First-principles data

Within hybrid DFT (HSE06), manganese disulfide (MnS$_2$) (Pnnm, no. 58) (uniaxial [100] strain of +1.5%) is found to have a computed band gap of 0.00 eV. Experiment gives unstrained MnS2 (Pa-3) a band gap of 2.0 eV (approximate value quoted from Zhou et al.).
Within AM05, TiV$_3$O$_8$ (P2/m, no. 10) (biaxial ε$_∥$ = +1%, (001) plane) is found to have a density of states within about 0.4 eV of the Fermi level of 0.514 states/eV per atom, a spin polarisation near the Fermi level of 80.33 % and a largest spin moment on one atom of 0.924 μB.
wurtzite magnesium oxide was studied in DFT (LDA), where its volume equals 11.7 Å³ per atom. Experiment gives MgO (Fm-3m) a volume of 9.34 Å³/atom (296 K, diffraction).
Hg$_2$PBr (P3m1, no. 156) was studied in DFT (PBE), where its volume equals 27.3 Å³ per atom.
AlCNi$_3$ (Pm$\bar{3}$m, no. 221) (uniaxial [110] strain of +4.5%) was studied in rev-vdW-DF2, where its density of states within about 0.2 eV of the Fermi level equals 0.428 states/eV per atom.
Ge7Sn (P3m1) was studied in GFN1-xTB (tight binding), where its volume equals 25.2 Å³ per atom.
Within DFT (PBEsol), Ni$_3$Fe$_4$ (C2/m, no. 12) is found to have a density of 8.581 g/cm³, a mean distance to the nearest neighbour of 2.385 Å, a lattice constant a of 12.31 Å, a lattice constant b of 2.410 Å, a lattice constant c of 5.878 Å and a β of the conventional cell of 117.5 °.
Within RPBE, gallium phosphide (GaP) (R$\bar{3}$m, no. 166) is found to have a shear modulus (Hill average) of 46.39 GPa, a Young's modulus (Hill average) of 112.5 GPa and an energy relative to the Pa-3 structure of -50.22 meV/atom. When GaP (F-43m) is measured, the shear modulus is 55.3 GPa (isotropic average of measured elastic constants) and the Young's modulus is 142 GPa.
ScTiGa2 (Pmm2) was studied in DFT (PBEsol), where its energy of formation equals -0.32 eV per atom.
Within Stillinger-Weber (force field), Cd2SeTe (R3m) (+3% biaxial strain in the (0001) plane) (remark: without LO-TO splitting) is found to have a top optical phonon of 232 cm⁻¹.
MgScAlO$_4$ (R3m, no. 160) (uniaxially strained by +1.6% along [11$\bar{2}$0], zero transverse strain) was studied in DFT (PBEsol), where its mean distance to the nearest neighbour equals 1.934 Å, its shortest distance from Mg to its first shell of neighbours equals 1.961 Å and its longest distance from Mg to its first shell of neighbours equals 1.991 Å.
TaN (P-62m) was studied in PET-OMat-S (machine-learned potential), where its elastic constant C44 equals 192.5 GPa, its Poisson's ratio (Hill average) equals 0.256, its longitudinal speed of sound in a polycrystal equals 6.252 km/s, its transverse speed of sound in a polycrystal equals 3.579 km/s and its elastic Debye temperature equals 523.5 K.
Within SCAN, InFeO$_3$ (P6$_3$/mmc, no. 194) is found to have a density of states within about 0.2 eV of the Fermi level of 0.264 states/eV per atom, a spin polarisation near the Fermi level of 41.29 % and a largest spin moment on one atom of 4.019 μB.
CuInTe2 (I-42d) was studied in HSEsol, where its computed band gap equals 0.91 eV. In experiments on it, the band gap is 1.06 eV.
lanthanum scandate (LaScO$_3$) (P3m1, no. 156) (at the lattice parameters of LaYO$_3$) was studied in B3LYP, where its computed band gap equals 5.23 eV. In experiments on unstrained LaScO3 (Pnma), the band gap is 6.0 eV (onset of optical conductivity).
Within PBEsol+D3, BiSbTe3 (P2/m) (remark: doubtful: it includes the strain energy of another functional's geometry) is found to have an energy of formation of -0.16 eV per atom.
Ga$_2$SeS (P$\bar{3}$m1, no. 164) (ordered, space group P$\bar{3}$m1, 17% unlike pairs) was studied in MACE-MPA-0+D3(BJ) (machine-learned potential), where its energy relative to the P-6m2 order equals -3.049 meV/atom.
Within DFT (PBEsol), LaB6 (Pm-3m) (at 7.5 GPa) is found to have a volume of 9.7 Å³ per atom. Experimentally, LaB6 (Pm-3m) at ambient pressure has a volume of 10.26 Å³/atom (diffraction).
Ag$_2$Ni$_3$Sn$_2$ (C2/m, no. 12) (uniaxial [010] strain of -0.75%) was studied in DFT (PBE), where its density of states within about 0.2 eV of the Fermi level equals 0.629 states/eV per atom, its energy relative to the unstrained cell equals 0.174 meV/atom and its uniaxial stress, positive in tension equals -0.494 GPa.
2H-silicon carbide was studied in PET-OMAD-S (machine-learned potential), where its shear modulus (Hill average) equals 186.8 GPa, its Young's modulus (Hill average) equals 433.5 GPa, its elastic constant C11 equals 489.7 GPa, its elastic constant C12 equals 112.3 GPa, its elastic constant C13 equals 39.69 GPa and its elastic constant C33 equals 550.5 GPa. In the lab, SiC (phase not stated) shows a shear modulus of 179 GPa (298 K) and a Young's modulus of 440 GPa (ceramic, highly dense).
GaAl$_2$B$_3$N$_6$ (Cm, no. 8) was studied in PBE+D3(BJ) (remark: doubtful), where its mean electron mass equals 0.61 electron masses.
Within DFT (PBEsol), L11 NiCu (R$\bar{3}$m, no. 166) is found to have a mean Fermi velocity of 3.496 10⁵ m/s, a Drude plasma energy (mean over directions) of 5.459 eV, a Drude plasma energy (in the basal plane) of 5.864 eV, a resistivity times mean free path, ρλ (mean over directions) of 6.840 10⁻¹⁶ Ω m², a resistivity times mean free path, ρλ (in the basal plane) of 5.746 10⁻¹⁶ Ω m² and a resistivity times mean free path, ρλ (along c) of 11.05 10⁻¹⁶ Ω m².
Pb$_2$HfTiO$_6$ (Pmm2, no. 25) (under biaxial strain of +2.4% in the (100) plane, other dimensions fixed) was studied in DFT (PBE), where its computed smallest direct gap equals 2.417 eV.
ZrTi$_3$Si$_3$Ge (Pm, no. 6) (biaxial ε$_∥$ = -1.5%, (001) plane) was studied in DFT (PBE), where its lattice constant a equals 5.052 Å, its lattice constant b equals 3.660 Å, its lattice constant c equals 6.810 Å, its density equals 5.166 g/cm³, its mean distance to the nearest neighbour equals 2.521 Å and its shortest distance from Ge to its first shell of neighbours equals 2.494 Å.